First-principles data

According to DFT-HSE06, hexagonal LaO<sub>3</sub>H<sub>3</sub> has a calculated band-gap energy of 5.4 eV. In experiments on Ta3Sb (Pm-3n), the volume is 18.24 Å³/atom (diffraction). According to r2SCAN+rVV10, A15 Ta<sub>3</sub>Sb has a V/N of 18 Å3/atom. At the DFT-HSE06 level, CaSi2B2O8 (Pnma) shows a calculated band-gap energy of 7.7 eV. According to r2SCAN+rVV10, V<sub>2</sub>O<sub>5</sub> (P4/nmm) (remark: or more) has a maximum directional electron effective mass of 50 mₑ. At the r2SCAN+rVV10, for one domain at 0 K level, NaSnCl3 (Pna21) shows an abs(d<sub>33</sub>) of 44.1 pC/N. At the r2SCAN with independent particles and G0W0's gap, at long wavelengths level, As<sub>8</sub>O<sub>11</sub> (P1) shows an independent-particle birefringence Δn in the long-wavelength limit of 0.124 and a long-wavelength refractive index (IPA) of 1.94. At the r2SCAN+rVV10 level, Cu<sub>4</sub>K<sub>3</sub>S<sub>4</sub> (C2/m) shows a total magnetic moment per atom of 0.0 μB/atom. In experiments on MnS2 (pyrite, Pa-3), the ordered moment is 5 μB (for Mn). According to r2SCAN+rVV10, MnS<sub>2</sub> (Pnnm) has a largest atomic magnetic moment of 4.21 μ_B, a μ_0M_s of 0.00 T and a min(E<sub>non</sub>-FM) − E<sub>FM</sub> of -140 meV per magnetic atom. According to r2SCAN+rVV10, W<sub>2</sub>ScCsO<sub>8</sub> (P-3m1) has a formation enthalpy of -2.7 eV/atom. At the DFT-r2SCAN level, CsNaCuI3 (Cmcm) shows an ε<sub>∞</sub> of 3.64. As measured, Be4Si2O9H2 (Cmc21) has a volume of 8.94 Å³/atom (diffraction). At the r2SCAN+rVV10 level, Be<sub>4</sub>Si<sub>2</sub>O<sub>9</sub>H<sub>2</sub> (Cmc2<sub>1</sub>) shows a V/N of 9 Å3/atom. According to DFT-r2SCAN, RuThSi<sub>3</sub> (I4mm) has a room-temperature resistivity of 28 μΩ cm. At the r2SCAN+rVV10 level, Li2MnAgB4 (P-6m2) shows a V/N of 10 Å3/atom. At the DFT-HSE06 level, BiAg<sub>2</sub>SbS<sub>4</sub> (Imma) shows a calculated band-gap energy of 1.0 eV. According to DFT-r2SCAN, RuLi<sub>2</sub>Si (R-3m) has a mass density of 4.55 g/cm^3, an atomization energy per atom of 3.98 eV/atom and a total density of states (TDOS) at E<sub>F</sub> of 0.184 per eV per atom. At the DFT-r2SCAN level, Th<sub>2</sub>SrBaO<sub>6</sub> (Pmc2<sub>1</sub>) shows a V/N of 18 Å3/atom.